Calculated properties

crystal, symmetry, theory, result, measured
rhombohedral Ga2 Te1 Y2, R-3m, PBEsol + spin-orbit coupling, resistivity at 300 K with current parallel to a 30 uOhm cm; resistivity ρ_c at T = 300 K 30 uOhm cm, -
1T-SiTe2, P-3m1, PBEsol + spin-orbit coupling, resistivity at 300 K with current parallel to a 48 uOhm cm; resistivity ρ_c at T = 300 K 190 uOhm cm, -
tetragonal Ge1 Hf2, I4/mcm, DFT-r2SCAN, resistivity at 300 K with current parallel to a 36 uOhm cm; resistivity ρ_c at T = 300 K 14 uOhm cm, "resistivity = 40 μΩ cm (polycrystal, 293 K, four-probe)"
orthorhombic barium monogermanide, Cmcm, DFT-r2SCAN, resistivity at 300 K with current parallel to a 70 uOhm cm; 300 K resistivity in the b direction 340 uOhm cm; resistivity ρ_c at T = 300 K 35 uOhm cm, -
SrMgIr2Si, P4/nmm, DFT-r2SCAN, resistivity at 300 K with current parallel to a 24 uOhm cm; resistivity ρ_c at T = 300 K 6.3 uOhm cm, -
Ta8W, I4/mmm, PBEsol + spin-orbit coupling, resistivity at 300 K with current parallel to a 20 uOhm cm; resistivity ρ_c at T = 300 K 12 uOhm cm, -
CrB-type ThRh, -, DFT-r2SCAN, resistivity at 300 K with current parallel to a 13 uOhm cm; 300 K resistivity in the b direction 20 uOhm cm; resistivity ρ_c at T = 300 K 11 uOhm cm, -
tetragonal Ho1 In5 Rh1, P4/mmm, DFT-r2SCAN, resistivity at 300 K with current parallel to a 13 uOhm cm; resistivity ρ_c at T = 300 K 20 uOhm cm, -
orthorhombic iridium monoboride, Cmcm, DFT-r2SCAN, resistivity at 300 K with current parallel to a 8.6 uOhm cm; 300 K resistivity in the b direction 16 uOhm cm; resistivity ρ_c at T = 300 K 10 uOhm cm, -
Bi2InSe4, R-3m, PBEsol + spin-orbit coupling, resistivity at 300 K with current parallel to a 280 uOhm cm; resistivity ρ_c at T = 300 K 250 uOhm cm, -
orthorhombic Co2 In1 Y1, Pmma, DFT-PBEsol, resistivity at 300 K with current parallel to a 130 uOhm cm; 300 K resistivity in the b direction 120 uOhm cm; resistivity ρ_c at T = 300 K 260 uOhm cm, -
tetragonal Ni4 P2 Y1, P42/mnm, DFT-r2SCAN, resistivity at 300 K with current parallel to a 58 uOhm cm; resistivity ρ_c at T = 300 K 37 uOhm cm, -
hexagonal Ca1 Cu5, P6/mmm, DFT-r2SCAN, resistivity at 300 K with current parallel to a 7.9 uOhm cm; resistivity ρ_c at T = 300 K 3.9 uOhm cm, -
YPdCuSi2, I-4m2, DFT-r2SCAN, resistivity at 300 K with current parallel to a 14 uOhm cm; resistivity ρ_c at T = 300 K 8.2 uOhm cm, -
orthorhombic Ge3 Ni1 Tm1, Cmmm, DFT-r2SCAN, resistivity at 300 K with current parallel to a 20 uOhm cm; 300 K resistivity in the b direction 93 uOhm cm; resistivity ρ_c at T = 300 K 25 uOhm cm, -
Pd4Au3In, I4/mmm, DFT-r2SCAN, resistivity at 300 K with current parallel to a 4.9 uOhm cm; resistivity ρ_c at T = 300 K 4.9 uOhm cm, -
orthorhombic C2 N1 Ti3, Immm, DFT-r2SCAN, resistivity at 300 K with current parallel to a 13 uOhm cm; 300 K resistivity in the b direction 12 uOhm cm; resistivity ρ_c at T = 300 K 14 uOhm cm, -
hexagonal Al1 Cu1 Y1, P-62m, DFT-r2SCAN, resistivity at 300 K with current parallel to a 38 uOhm cm; resistivity ρ_c at T = 300 K 25 uOhm cm, -
YNi4Al, Cmmm, DFT-r2SCAN, resistivity at 300 K with current parallel to a 13 uOhm cm; 300 K resistivity in the b direction 14 uOhm cm; resistivity ρ_c at T = 300 K 12 uOhm cm, -
orthorhombic C2 Co1 Ho1, Amm2, DFT-r2SCAN, resistivity at 300 K with current parallel to a 44 uOhm cm; 300 K resistivity in the b direction 70 uOhm cm; resistivity ρ_c at T = 300 K 56 uOhm cm, -
rhombohedral Ca2 Ir1 Si1, R3m, PBEsol + spin-orbit coupling, resistivity at 300 K with current parallel to a 34 uOhm cm; resistivity ρ_c at T = 300 K 80 uOhm cm, -
tetragonal Nb2 Si1, I4/mcm, DFT-r2SCAN, resistivity at 300 K with current parallel to a 57 uOhm cm; resistivity ρ_c at T = 300 K 30 uOhm cm, -
orthorhombic Hf1 N3 Y2, Immm, DFT-r2SCAN, resistivity at 300 K with current parallel to a 16 uOhm cm; 300 K resistivity in the b direction 16 uOhm cm; resistivity ρ_c at T = 300 K 16 uOhm cm, -
D022-TiGa3, -, DFT-r2SCAN, resistivity at 300 K with current parallel to a 12 uOhm cm; resistivity ρ_c at T = 300 K 13 uOhm cm, -
hexagonal Ba1 Pt1 Sb1, P-6m2, DFT-r2SCAN, resistivity at 300 K with current parallel to a 30 uOhm cm; resistivity ρ_c at T = 300 K 360 uOhm cm, -
orthorhombic B1 N1 Zr4, Imma, DFT-r2SCAN, resistivity at 300 K with current parallel to a 27 uOhm cm; 300 K resistivity in the b direction 35 uOhm cm; resistivity ρ_c at T = 300 K 36 uOhm cm, -
Mg3Rh4Si, I4/mmm, DFT-r2SCAN, resistivity at 300 K with current parallel to a 4.6 uOhm cm; resistivity ρ_c at T = 300 K 4.9 uOhm cm, -
hexagonal Al2 Hf1 Pd4 Y1, P-6m2, DFT-r2SCAN, resistivity at 300 K with current parallel to a 17 uOhm cm; resistivity ρ_c at T = 300 K 42 uOhm cm, -
orthorhombic Ca1 Ga2 Mg5, Immm, DFT-r2SCAN, resistivity at 300 K with current parallel to a 15 uOhm cm; 300 K resistivity in the b direction 17 uOhm cm; resistivity ρ_c at T = 300 K 14 uOhm cm, -
orthorhombic Ge4 Pd4 Sr3, Immm, DFT-r2SCAN, resistivity at 300 K with current parallel to a 28 uOhm cm; 300 K resistivity in the b direction 43 uOhm cm; resistivity ρ_c at T = 300 K 86 uOhm cm, -
trigonal dihafnium sulfide, P-3m1, PBEsol + spin-orbit coupling, resistivity at 300 K with current parallel to a 36 uOhm cm; resistivity ρ_c at T = 300 K 15 uOhm cm, -
hexagonal Cu1 Hf1 Sn1, P63mc, DFT-r2SCAN, resistivity at 300 K with current parallel to a 62 uOhm cm; resistivity ρ_c at T = 300 K 16 uOhm cm, -